Task: estimate the r2SCAN result for SnHfSi2O8 in #10.
Answer: CBM effective mass 0.59 mₑ

Q: What does r2SCAN give for Au4Al3 in #139 (remark: without LO-TO splitting)?
A: The highest optical phonon frequency at Γ is 349 cm⁻¹.

Q: What does optB86b-vdW give for CaZn2AlSi in Imm2?
A: The mean density of states in a window of roughly ±0.2 eV centred on EF is 0.200 states/eV per atom.

Task: estimate the PET-OMat-S (machine-learned potential) result for GaBAs2 in #160 ((10-10) biaxial strain, ε = +1%).
Answer: E(ε) − E(0) 2.108 meV per atom and mean in-plane stress σ∥ (positive = tensile) 1.811 GPa

Task: estimate the HSE06 result for GaAl3P3As in #25.
Answer: computed band gap 2.08 eV

Task: estimate the r²SCAN+SOC result for TiNbVBi in I4/mmm.
Answer: mean density of states in a window of roughly ±0.4 eV centred on EF 0.760 states/eV per atom and energy of mixing ΔE_mix (reference states: Ti2VBi and Nb2VBi, both in space group P4/mmm) -4.156 meV per atom

Task: estimate the r²SCAN+rVV10 result for V6GeSn5 in #156 (remark: doubtful: the run may have ended in a false, metastable or unconverged electronic or spin state).
Answer: magnetic moment per atom 0.37 μB/atom

Task: estimate the PBEsol result for Cu2P in #225.
Answer: mean density of states in a window of roughly ±0.2 eV centred on EF 0.383 states/eV per atom, average electron speed at the Fermi level 7.931 10⁵ m/s, VRH shear modulus G 51.20 GPa, Hill Young's modulus EH 136.8 GPa, elastic tensor component C11 191.2 GPa and elastic tensor component C12 113.3 GPa

Task: estimate the AM05 result for MgCu2GeTe2Se2 in #42.
Answer: atomic volume 25.9 Å³ per atom

Task: estimate the r²SCAN+SOC result for YCu2GeAs in I4mm.
Answer: atomic volume 17.0 Å³ per atom

Q: What does AM05 give for Zr3TiSe8 in #8 (remark: doubtful: it includes the strain energy of another functional's geometry)?
A: The energy of mixing ΔE_mix (reference states: ZrSe2 and TiSe2, both in space group P21/m) is 9.725 meV per atom.

Task: estimate the HISS+SOC result for CdMg2Zn2Se5 in #160.
Answer: computed band gap 2.53 eV

Q: What does PBEsol give for SrAg2Se2 in P-3m1?
A: The lowest optical phonon frequency at Γ (imaginary shown as negative) is 49.89 cm⁻¹.

Task: estimate the r2SCAN result for Ti3ZnB4 in #47.
Answer: atomic volume 10.1 Å³ per atom

Q: What does PBEsol give for Ti2Co in I4/mcm?
A: The atomic volume is 14.3 Å³ per atom.
When Ti2Co (Fd-3m) is measured, the volume is 12.70 Å³/atom (diffraction).

Task: estimate the PET-MAD-S 1.6 (machine-learned potential) result for MgGa2SiN4 in Pmm2.
Answer: formation energy -0.91 eV per atom